Calculated properties

Formula	Space group	Method	Cell volume per atom [Å³/atom]	experiment
rhombohedral Hf2AsTe2	R-3m	r²SCAN+D4	26.1	-
monoclinic Fe4GeAs3	Pm	r2SCAN meta-GGA	14.0	-
tetragonal Be8GaSn7As16	I-4	r²SCANh	21.8	-
orthorhombic Cs2Co3S4	Ibam	r2SCAN meta-GGA	24.6	volume = 24.73 Å³/atom (diffraction)
GaIrO4	Cmmm	r2SCAN meta-GGA	10.4	-
triclinic Mn7As10O18Cl8	P-1	r²SCAN+U+rVV10	17.1	-
monoclinic copper germanium sulfide	-	r²SCANh	18.3	-
zinc-blende Ge0.5Si0.5	-	r²SCAN+rVV10	21.2	-
rhombohedral CdAlSbSe	R3m	r²SCANh	28.8	-
monoclinic Zr15VSi16	Cm	r2SCAN meta-GGA	17.4	-
tetragonal PrNi2Ge2	I4/mmm	r2SCAN meta-GGA	16.9	volume = 16.77 Å³/atom (diffraction)
tetragonal U8CuSb8Te7	I4mm	r²SCAN+rVV10	28.5	-
trigonal BaCoO2	P3_121	HSE06 hybrid DFT	16.8	volume = 16.62 Å³/atom (diffraction)
orthorhombic BiScO4	Cmmm	r2SCAN meta-GGA	12.9	-
rhombohedral K3Cu3As2	R-3m	HSE06 hybrid DFT	25.4	-
cubic Mn15Ni16Bi	Fm-3m	r2SCAN meta-GGA	12.8	-
α-NaVO3	C2/c	HSE06 hybrid DFT	14.3	NaVO3 (Cc): volume = 13.74 Å³/atom (diffraction)
orthorhombic Zr2Ni3Al5	Cmc2_1	r2SCAN meta-GGA	15.1	-
monoclinic Nb11Ga4	P2/m	r2SCAN meta-GGA	17.2	-
orthorhombic Zr2Al3	Fdd2	r²SCAN+rVV10	18.5	-
rhombohedral Sr2Rh3Ge	R-3m	r2SCAN meta-GGA	19.0	-
BaLaTe4	C2/m	r2SCAN meta-GGA	36.9	-
rhombohedral ThHfN2	R-3m	r2SCAN meta-GGA	14.1	-
triclinic Y7InCr8Te8O48	P-1	r²SCAN+U	12.2	-